Al6GaSb7 (I-4m2) by r²SCAN+rVV10 => direction-averaged hole mass mh (harmonic mean) 0.225 m_e
AuAgPt2 (P2/m), +2% (001) biaxial strain by PET-MAD-S 1.6 (machine-learned potential) => strain energy 11.38 meV/atom, average of the two in-plane principal stresses (tension taken as positive) 5.148 GPa
Fe2Pb2OS2F2 (I4/mmm), ε_biax = -3% in the (001) plane, all other strains zero by HISS => maximum site-projected spin moment 3.448 Bohr magnetons, strain energy 25.22 meV/atom, average of the two in-plane principal stresses (tension taken as positive) -8.677 GPa
BaLi2Na2P2 (R-3m) by r²SCAN => mean atomic volume 22 Å^3/atom
YNaAs2O7 (C2), +2% axial strain in the [100] direction by r²SCAN+D3(BJ)-ATM => computed band gap Eg 4.5 eV
TaLaSi (P4/nmm) by GGA-PBEsol => room-temperature resistivity 38 μΩ-cm
PbCd3Se4 (I-42m) by SevenNet-0+D3(BJ) (machine-learned potential) => bulk elastic modulus 36 GPa
Cu2ScCaGe2 (P-3m1) by GGA-PBEsol => ρ0λ within the basal plane 17.46 10⁻¹⁶ Ω m², ρ0 × λ (∥ c) 24.09 10⁻¹⁶ Ω m², Poisson's ratio (Voigt–Reuss–Hill average) 0.231, speed of sound (longitudinal, polycrystalline) 5.148 km s⁻¹, speed of sound (shear waves, polycrystal) 3.044 km s⁻¹, Debye temperature from elastic wave velocities 385.0 K
CuRuZrSc (Imm2) by HSE => computed band gap Eg 0.0 eV
SrMg3SnN4 (Cm), +2.25% biaxial strain in the (001) plane, other dimensions held by DD-r²SCANH => computed band gap Eg 2.5 eV
HfTaC (P-1) by HSE => mean atomic volume 15 Å^3/atom
Al2ZnCu4Sc (P4/mmm) by GGA-PBEsol => stiffness matrix element C33 133.3 GPa, stiffness matrix element C44 74.16 GPa, Poisson's ratio (Voigt–Reuss–Hill average) 0.336, speed of sound (longitudinal, polycrystalline) 5.333 km s⁻¹, speed of sound (shear waves, polycrystal) 2.650 km s⁻¹, Debye temperature from elastic wave velocities 370.4 K
AgAuK2S2 (C2/m) by r²SCAN => mean atomic volume 31 Å^3/atom
Tl2CaSiSe4 (I-42m) by HSE => mean atomic volume 29 Å^3/atom
Rh3W (I4/mmm), at 5 GPa by HSE => mean atomic volume 14 Å^3/atom; vs experiment: Rh3W (P63/mmc) at ambient pressure: volume = 14.00 Å³/atom (diffraction)
GaPtTa (F-43m) by r²SCAN => ρ_calc 13.59 g/cm3, nearest-neighbor distance averaged over all atoms 2.606 Å, lattice parameter a 6.018 Å, Ta-site bond length averaged over the 4 nearest neighbours 2.606 Å